Calculated properties

With G0W0@r2SCAN, we obtain for ilmenite-type nickel titanate (on the r2SCAN+U structure) a calculated bandgap of 3.69 eV.
In the lab, BaZn2As2 (tetragonal ThCr2Si2-type (beta), I4/mmm) shows a band gap of 0.23 eV (ceramic, four-probe dc conductivity). With G0W0@r2SCAN, we obtain for α-BaZn2As2 in Pnma (on the r2SCAN structure) a calculated bandgap of 0.94 eV.
As measured, NbS2Cl2 (C2/m) has a band gap of 1.89 eV (single crystal, 298 K, indirect, optical absorption). Calculations on NbS2Cl2 in C2/m with r2SCAN+D4 yield a calculated bandgap of 1.67 eV.
Calculations on alamosite (lead metasilicate) with DFT-PBEsol yield a calculated bandgap of 3.09 eV.